When UCuSn (P6_3/mmc) (+3% biaxial strain parallel to (0001)) is calculated with PBEsol, the mean atomic volume is 19.7 Å³/atom.
In the lab, WSe2 (P63/mmc) at ambient pressure shows a volume of 20.26 Å³/atom (diffraction). We ran r2SCAN+rVV10 on WSe2 (P-6m2) (pressure: 0.5 GPa) and found that its mean atomic volume is 21.1 Å³/atom.
When La2CCl2 (P-3m1) is calculated with HSE06+D3(BJ), the mean atomic volume is 24.9 Å³/atom.
We ran PET-OMAD-S (machine-learned potential) on LiRhSe2 (P-3m1) (pressure: 4 GPa) and found that its mean atomic volume is 16.4 Å³/atom.
When ordered Cd0.5Zn0.5O (P3m1) (-0.5% uniaxial deformation along [1-100]) is calculated with r2SCAN, the mean atomic volume is 14.0 Å³/atom.
We ran optB88-vdW on Ti2CoPd (P4/mmm) and found that its mean atomic volume is 14.2 Å³/atom.
We ran TPSS on ordered PbSe0.5S0.5 (P4/mmm) and found that its mean atomic volume is 28.1 Å³/atom.
We ran MACE-MPA-0 (machine-learned potential) on La6C2InSb (Fm-3m) and found that its mean atomic volume is 27.3 Å³/atom.